Calculated properties

| formula | symmetry | system | theory | remark | result | measured |
|---|---|---|---|---|---|---|
| TaO | R-3m | - | r²SCAN | - | lowest zone-centre optic mode frequency (negative when imaginary) 186.0 cm^-1 | - |
| Ga2AlPTe3 | Cm | - | r²SCAN | doubtful | harmonic average of the effective mass of holes over crystal directions 0.366 m_e | - |
| MgHgPb2As3P | P1 | same cell size and shape as MgHgSn2As3P | r2SCAN+rVV10 | - | calculated electronic band gap 0.0 eV | - |
| Na2PdC2 | P-3m1 | -1.2% strain applied along the [0001] axis | r²SCAN | - | cell volume per atom 18 Å^3/atom | - |
| MgS | I-4m2 | same cell size and shape as MnS | GGA-PBEsol | - | maximum zone-centre phonon frequency ω_max of the modelled cell 442.1 cm^-1 | - |
| BaSr2S3 | P-3m1 | - | DFT-LDA | - | calculated electronic band gap 2.0 eV | - |
| Ga3AlSb3N | Pmm2 | - | HSE | - | D(E) averaged from about 0.2 eV below to about 0.2 eV above EF 0.072 states/eV per atom; modulus of rigidity (Hill average) 37.77 GPa; isotropic Young's modulus in the Voigt–Reuss–Hill (VRH) scheme 94.95 GPa; ν (Hill average) 0.257; longitudinal wave velocity of the polycrystalline aggregate 4.558 km s⁻¹; transverse acoustic velocity vT in polycrystalline form 2.607 km s⁻¹ | - |
| Li4ZnN2 | R-3m | - | TM | - | harmonic average of the effective mass of holes over crystal directions 1.194 m_e | - |
| wurtzite BP | - | +1.6% strain applied along the [0001] axis | GGA-PBEsol | - | lowest zone-centre optic mode frequency (negative when imaginary) 213.8 cm^-1; average κL at 300 K 402.3 W/m·K; lattice thermal conductivity κ⊥ (normal to c) at 300 K 437.4 W/m·K; lattice contribution to the c-axis thermal conductivity at 300 K 332.1 W/m·K; average κL at 300 K (isotopically pure) 441.1 W/m·K | unstrained BP (F-43m): thermal conductivity 350 W/(m K) (300 K), thermal conductivity 490 W/(m K); unstrained BP (cubic, F-43m): thermal conductivity 500 W/(m K) (298 K) |
| TiO3 | P6322 | on the lattice of IrO3 | GGA-PBEsol | - | magnetic moment 0.5 μB/atom | - |
| CuZn2GaTe4 | I-42m | under biaxial strain of +1.6% in the (100) plane, other dimensions fixed | r²SCAN | - | lowest zone-centre optic mode frequency (negative when imaginary) 60.21 cm^-1 | - |
| ScBiO3 | Cc | under biaxial strain of +3% in the (001) plane, other dimensions fixed | PBE0 | - | calculated electronic band gap 4.9 eV | - |